DFT results

- NaSeAsS [Cc]: HISS calculated largest gap near E_F 1.871 eV, calculated HOMO-LUMO gap 1.871 eV
- Zn4Cd2MgTe7 [R3m]: optB88-vdW calculated largest gap near E_F 0.709 eV, calculated HOMO-LUMO gap 0.709 eV
- X1-La2SiO5: DSH calculated largest gap near E_F 7.669 eV, calculated HOMO-LUMO gap 7.669 eV; vs lab value: optical gap = 4.94 eV (undoped, indirect Tauc plot, diffuse reflectance)
- Ca2SrTe3 [P-3m1], Se-on-Te substitution (next to 3 Ca and 3 Sr), 1 in 12: r²SCAN calculated largest gap near E_F 2.028 eV, calculated HOMO-LUMO gap 2.028 eV
- Ga6Al15Si2P19 [P1], far pair: LDA (remark: doubtful) calculated largest gap near E_F 1.022 eV
- spinel In2CdO4 [Fd-3m], Ga-on-In substitution, 12.5% Ga: HSE calculated largest gap near E_F 2.558 eV, calculated HOMO-LUMO gap 2.558 eV
- Zn3AsBr2I [Pm], Se-on-I substitution, 1 in 4: HSE calculated largest gap near E_F 1.815 eV, calculated HOMO-LUMO gap 0.000 eV
- MoWSSe3 [P-6m2]: HISS calculated largest gap near E_F 1.054 eV, calculated HOMO-LUMO gap 1.054 eV
- SnCdAg2SSe3 [Cm], Fe-on-Sn substitution, 1 in 4: HSE calculated largest gap near E_F 0.782 eV, calculated HOMO-LUMO gap 0.000 eV, net spin magnetization integrated over the cell 4 μ_B, largest atomic spin magnetic moment 3.776 μ_B
- Bi2Sr2O5 [Pnma], Sb-on-Bi substitution (site 1 of 2), 1 in 8: HSEsol calculated largest gap near E_F 3.001 eV, calculated HOMO-LUMO gap 3.001 eV
- B4PAsSb2 [Pmm2]: HSE12 calculated largest gap near E_F 1.210 eV, calculated HOMO-LUMO gap 1.210 eV
- orthorhombic SnCd2O4, Ru-on-Cd substitution, 1 in 8: HSE calculated largest gap near E_F 1.866 eV, calculated HOMO-LUMO gap 0.000 eV
- GaZn3ScO6 [R3m]: LDA calculated largest gap near E_F 1.808 eV, calculated HOMO-LUMO gap 1.808 eV
- ZnRb2P2Se6 [P-1], Cl-on-Se substitution (site 5 of 6), 1 in 24: r²SCAN (remark: doubtful: it relaxed to a cell whose proportions differ from the given one's by over 8%) calculated largest gap near E_F 1.382 eV, calculated HOMO-LUMO gap 0.759 eV
- CuC2N3 [Cmcm], Pt-on-Cu substitution, 1 in 6: MVS calculated largest gap near E_F 1.525 eV, calculated HOMO-LUMO gap 0.000 eV
- Cs4HCl2Br [P2/m], neutral Cl vacancy (site 2 of 2), 32-atom cell: sX-LDA calculated largest gap near E_F 2.503 eV, calculated HOMO-LUMO gap 0.587 eV, net spin magnetization integrated over the cell 1 μ_B, largest atomic spin magnetic moment 0.008 μ_B
- In3Ga3Al2P8 [Pmm2]: HSE calculated largest gap near E_F 2.156 eV, calculated HOMO-LUMO gap 2.156 eV
- Al3GaMg2O8 [R3m], F-on-O substitution (next to 3 Al and 1 Mg), 1 in 32: vdW-DF2 calculated largest gap near E_F 3.528 eV, calculated HOMO-LUMO gap 0.000 eV
- spinel Ga2ZnO4 [Fd-3m], Ti-on-Zn substitution, 1 in 4: r²SCAN (remark: doubtful: the moment doesn't fit the electron count, so bands are partly filled on this k-mesh) calculated largest gap near E_F 3.229 eV, calculated HOMO-LUMO gap 0.000 eV
- SrLa2P2N6 [P-1], neutral N vacancy (site 3 of 3), 33-atom cell: CAM-B3LYP (remark: doubtful) calculated largest gap near E_F 3.130 eV
- Cs4AsI [R-3m]: HSE calculated largest gap near E_F 0.351 eV, calculated HOMO-LUMO gap 0.351 eV
- AlIn5P4Sb2 [Pmm2], neutral P vacancy (site 1 of 3), 24-atom cell: HSE calculated largest gap near E_F 0.223 eV, calculated HOMO-LUMO gap 0.000 eV
- Cu2CdSiSSe3 [Cm]: HSE calculated largest gap near E_F 1.692 eV, calculated HOMO-LUMO gap 1.692 eV
- ordered Cd0.25Hg0.75Se [Pmn2_1], Sb-on-Hg substitution (site 2 of 2), 8.33% Sb: HSE calculated largest gap near E_F 0.657 eV, calculated HOMO-LUMO gap 0.000 eV
- Na3Cu2SbO6 [C2/m], Bi substituting for Cu, 1 in 6: HSE (remark: not the ground state; doubtful) calculated largest gap near E_F 2.083 eV
- BaSrAg2Sb2 [P-3m1], As substituting for Sb, 1 in 8: HSE calculated largest gap near E_F 0.487 eV, calculated HOMO-LUMO gap 0.487 eV
- Ca3Sr3As4P2 [P-62m]: BLYP calculated largest gap near E_F 0.237 eV, calculated HOMO-LUMO gap 0.237 eV
- CoSc7Br12 [R-3], Hf-on-Sc substitution (next to 5 Br and 1 Co), 7.14% Hf: B3LYP (remark: doubtful) calculated largest gap near E_F 0.821 eV
- vacancy-ordered double perovskite Cs2TeBr6, neutral Cs vacancy, 36-atom cell: r²SCAN calculated largest gap near E_F 2.195 eV; vs lab value: undoped Cs2TeBr6 (Fm-3m): optical gap = 2.2 eV (optical)
- Ag3CoC6N6 [P-31m]: sX-LDA calculated largest gap near E_F 5.396 eV, calculated HOMO-LUMO gap 5.396 eV
- Ca5Ge3O11 [P-1], Bi-on-Ge substitution (site 3 of 3), 1 in 6: DD-r2SCANH (remark: doubtful) calculated largest gap near E_F 3.636 eV
- tetradymite-type Sb2SeTe2, S-on-Te substitution, 1 in 14: HSE06+D3(BJ) calculated largest gap near E_F 0.501 eV, calculated HOMO-LUMO gap 0.501 eV; vs lab value: undoped Sb2SeTe2 (R-3m): band gap = 0.34 eV (296 K, optical transmission)